First-principles data

crystal  space group  case  observed  method  remark  volume [Å³ per atom]
FeTa2Mn  P4/mmm, no. 123  -  -  LDA  -  13.5
ordered W0.5Mo0.5N  Cc, no. 9  -1% biaxial strain in the (001) plane  -  r²SCAN  -  10.1
Al2CuCo  R3m, no. 160  +2% biaxial strain in the (10-10) plane  -  MACE-MPA-0 (machine-learned potential)  -  13.6
WTaCN  Pmm2, no. 25  -  -  MS2  -  10.5
ordered Zr0.5Ti0.5Ge  R-3m, no. 166  -  -  PET-OMAD-S (machine-learned potential)  -  18.2
CdI2-type platinum(IV) selenide  -  -  volume = 20.18 Å³/atom (diffraction)  LDA  -  19.8
ordered In0.6Al0.4P  R3m, no. 160  +1.2% biaxial strain in the (0001) plane  -  MACE-MPA-0 (machine-learned potential)  -  24.5
Ni6GeSi5  Pmm2, no. 25  -  -  PET-OMat-S (machine-learned potential)  doubtful: it relaxed to a cell whose proportions differ from the given one's by over 8%  11.8